Benchmark for K3Mo10O30 (C2/m)

Volume. Calculations give 14.2 Å³/atom with r²SCAN, 14.19 Å³/atom with optB88-vdW, 14.25 Å³/atom with GGA-PBEsol, 14.54 Å³/atom with HSE, 13.78 Å³/atom with r2SCAN+rVV10, 16.01 Å³/atom with revPBE, 14.32 Å³/atom with rVV10, 14.53 Å³/atom with PBE0, 13.99 Å³/atom with HSEsol, 13.33 Å³/atom with DFT-LDA, 15.07 Å³/atom with vdW-DF2, 14.21 Å³/atom with vdW-DF-cx, 14.33 Å³/atom with MS2 and 15.06 Å³/atom with GGA-PBE. In the lab it is 14.08 Å³/atom (diffraction).